Computed values

compound & space group & system & theory & remark & result & experiment \\
\hline
Pb2OS & P-4m2 & - & r2SCAN+rVV10 & - & calculated E$_g$ 0.40 eV & - \\
rhombohedral ordered Mg$_{0.5}$Zn$_{0.5}$O & #166 & - & GW (G0W0@PBE) & - & calculated E$_g$ 4.53 eV & Mg0.5Zn0.5O (alloy, P63mc): band gap 4.5 eV (film) \\
trigonal Ga$_3$PAsSb & #156 & - & DFT (PBEsol) & - & crystallographic density D$_x$ 5.099 g/cm3; mean nearest-neighbour distance 2.435 Å; lattice parameter along the a axis 4.059 Å; c 9.968 Å; avg. NN distance at the Ga site (4 neighbors) 2.490 Å & - \\
MgZn3S4 & P3m1 & +1.5% biaxial strain in the (0001) plane & r2SCAN+D3(BJ) & without LO-TO splitting & highest optical phonon frequency at Γ 394 cm^-1 & - \\
orthorhombic ordered PtGe$_{0.5}$Si$_{0.5}$ & #26 & - & DFT (PBE) & - & electronic density of states near the Fermi level (within about 0.2 eV) 0.253 states/eV per atom & - \\
orthorhombic TiRu$_3$O$_8$ & #71 & under biaxial strain of +1.6% in the (001) plane & DFT (PBE) & - & mean atomic volume 11.0 Å³/atom & - \\
monoclinic Ni$_5$S$_8$ & #12 & under biaxial strain of -1% in the (001) plane & DFT (PBE) & - & lattice parameter along the a axis 10.02 Å; cell length b 6.712 Å; c 7.689 Å; crystallographic density D$_x$ 4.583 g/cm3; mean nearest-neighbour distance 2.260 Å; shortest bond length from Ni to its first coordination sphere 2.224 Å & - \\
Na2Si2Se5 & Cmcm & -0.75% biaxial strain in the (100) plane & DFT (PBEsol) & - & lattice parameter along the a axis 13.37 Å; cell length b 13.04 Å; c 10.78 Å; crystallographic density D$_x$ 3.513 g/cm3; mean nearest-neighbour distance 2.416 Å; shortest bond length from Na to its first coordination sphere 2.958 Å & unstrained Na2Si2Se5 (phase not stated): density 3.47 g/cm³ (orthorhombic, experimental density) \\
trigonal TiMoSe$_4$ & #164 & - & vdW-DF-C09 & - & electronic density of states near the Fermi level (within about 0.4 eV) 0.271 states/eV per atom & - \\
rhombohedral AsI$_3$ & #148 & - & rev-vdW-DF2 & - & calculated smallest direct gap 1.960 eV & - \\
BaCaTi2O6 & P4/mmm & on the lattice of SrCaTi2O6 & DFT-LDA & - & mean nearest-neighbour distance 2.058 Å; avg. NN distance at the Ba site (12 neighbors) 2.764 Å & - \\
monoclinic ordered W$_{0.25}$Mo$_{0.75}$ & #10 & under biaxial strain of +0.75% in the (001) plane & EAM (force field) & - & mean atomic volume 15.9 Å³/atom & - \\
monoclinic Ge$_4$S$_2$SeTe & #6 & Pm ordering, 44% unlike pairs & PET-OMat-S (machine-learned potential) & doubtful: it includes the strain energy of another functional's geometry & energy relative to the Pm ordering with 22% unlike pairs 0.841 meV per atom & - \\
rhombohedral MgSnAs$_2$ & #160 & -1.5% axial strain in the [0001] direction & MACE-MPA-0 (machine-learned potential) & - & energy difference ΔE with respect to the unstrained lattice 0.911 meV per atom; uniaxial normal stress (compression negative) -0.676 GPa & - \\
HfTiZr2O8 & I-42m & +2.25% biaxial strain in the (001) plane, other dimensions held & GW (G0W0@PBE) & - & calculated smallest direct gap 5.200 eV & - \\
hexagonal TlPb$_2$ & #191 & - & DFT (PBE) & doubtful: differences from other cells or methods may come from unequal k-meshes, smearings or other settings; without LO-TO splitting & highest optical phonon frequency at Γ 76 cm^-1 & - \\
tetragonal SnSi$_2$ & #119 & - & GW (G0W0@PBE) & - & calculated E$_g$ 0.71 eV & - \\
Ge3Si & P-3m1 & - & GFN1-xTB (tight binding) & - & mean atomic volume 23.7 Å³/atom & - \\
tetragonal LuPtBi & #131 & - & DFT (PBEsol) & - & crystallographic density D$_x$ 13.05 g/cm3; mean nearest-neighbour distance 2.886 Å; lattice parameter along the a axis 4.579 Å; c 7.027 Å; avg. NN distance at the Lu site (10 neighbors) 3.152 Å & - \\
GeSb2Se4 & - & sheet, +1.2% biaxial strain in its plane & rev-vdW-DF2 & - & energy difference ΔE with respect to the unstrained lattice 2.059 meV per atom; mean in-plane 2D stress (positive = tensile) 1.312 N/m & - \\
rhombohedral Zn$_2$TiGeO$_6$ & #146 & - & DFT (PBE) & - & ΔH$_f$ -1.93 eV per atom & - \\
orthorhombic Ti$_3$Mn$_3$InSb & #38 & under biaxial strain of +1.6% in the (001) plane & DFT (PBEsol) & doubtful & mean atomic volume 15.7 Å³/atom & - \\
hexagonal ordered W$_{0.5}$Mo$_{0.5}$S$_2$ & #187 & under biaxial strain of -2% in the (0001) plane & PBE+D3(BJ) & - & mean atomic volume 16.8 Å³/atom & - \\
GeBi2Te4 & - & sheet, -1% biaxial strain in its plane & DFT (PBE) & - & calculated smallest direct gap 0.737 eV & - \\